Benchmark for PuO2 (Fm-3m)

Cohesive energy. Calculations give 6.55 eV/atom with DFT (r2SCAN). Experiment gives 6.59 eV per atom (cubic, atomization enthalpy at 298 K, thermochemical cycle).

Highest zone-center phonon (calculated without LO-TO splitting). Calculations give 461 cm⁻¹ with DFT (r2SCAN). Experiment gives 478 cm⁻¹ (fluorite, ceramic, 298 K, micro-Raman spectroscopy).

Density. Calculations give 11.57 g/cm³ with r²SCAN+U and 11.6 g/cm³ with DFT (r2SCAN). In the lab it is 11.46 g/cm³ (theoretical density), 11.45 g/cm³ (fluorite), 11.5 g/cm³ and 11.662 g/cm³ (fluorite, X-ray density for Pu atomic weight 244).